Simulation summary

DFT-r2SCAN run on B8 barium oxide (remark: without LO-TO splitting) finished: highest-frequency Γ mode without LO–TO splitting = 432 cm⁻¹ [lab value: BaO (Fm-3m): highest zone-centre phonon = 146 cm⁻¹ (infrared TO mode)]